LDA gives FeGaO₃ (R3̄, No. 148) (ε_[11̄00] = -4.5%, uniaxial) a total magnetic moment per atom of 0.00 μB/atom. As measured, unstrained FeGaO3 (orthorhombic Pc2_1n, Pna21) has a saturation moment per atom of 0.09 μB (ceramic, 5 K, vibrating sample magnetometry).
GGA-PBEsol predicts that a sheet of ScBiSeTe₂ (+2.4% uniaxial strain along the shortest lattice vector) has a strain-induced change in total energy of 3.071 meV atom⁻¹ and a uniaxial stress (tension positive) of 1.492 N/m.
rSCAN gives antiperovskite Ca3PbO (Pm-3m) (at 3 GPa) (remark: doubtful: the differences between the cells may be largely numerical noise or rounding; without LO-TO splitting) a highest-frequency Γ mode without LO–TO splitting of 328 cm-1.
r²SCAN gives rock-salt niobium mononitride a B0 of 321 GPa. As measured, NbN (Fm-3m) has a bulk modulus of 319 GPa (on a polycrystal).
vdW-DF-cx predicts that Al₅InN₆ (Cm, No. 8) (+2.4% biaxial strain parallel to (100), zero out-of-plane strain) has a calculated direct band gap of 2.598 eV.
GGA-PBEsol gives ordered MnS₀.₅Se₀.₅ (P6̄m2, No. 187) an atomic volume of 15.9 Å3/atom.
GGA-PBEsol predicts that Al₂Ba₃Si₂ (Immm, No. 71) (+1.5% (100) biaxial strain) has a N(E) within ~0.2 eV of EF of 0.518 states/eV per atom, a strain-induced change in total energy of 3.334 meV atom⁻¹ and an average in-plane normal stress (+ tensile, − compressive) of 1.160 GPa.
LAK predicts that SnTiBa₂O₆ (Pmm2, No. 25) (+1% (010) biaxial strain) (remark: doubtful) has a harmonic mean of the directional hole effective masses of 1.148 mₑ.